DFT results

[optB88-vdW] HfZrTiN3 [P3m1, trigonal], Sc_{Zr} center, Sc doping level: 25%: density of electronic states g(E) within roughly 0.4 eV on either side of the Fermi level = 0.347 states/eV per atom
[PBEsol] Sr4MgZnN4 [Cmmm]: V/N = 19 A^3/atom
[PBE] Si3P4 [I-43d, cubic], neutral v_{P} center, simulation box of 28 atoms: mean outward relaxation of the nearest neighbours around the defect = -0.334 Å, displacement d_max of the most displaced host atom = 0.361 Å
[r²SCAN+rVV10] Sb2SeSTe [P2/m, monoclinic]: V/N = 28 A^3/atom
[PBE] MgZn2O3 [Imm2], (010) surface, 19.4 Å film (remark: doubtful: it includes the strain energy of another functional's geometry): surface energy per unit area = 1.0 J/m²
[r²SCAN] KO3Br [R3m], (11-20) surface, 17.8 Å film: average nearest-neighbor distance = 1.888 Å, geometric slab thickness excluding atomic radii = 16.75 Å, minimum interatomic distance = 1.657 Å
[LDA] La2ScAlO6 [R-3, rhombohedral]: V/N = 12 A^3/atom
[MACE-MPA-0 (machine-learned potential)] frohbergite (iron ditelluride): V/N = 21 A^3/atom [measured: volume = 21.44 Å³/atom (diffraction)]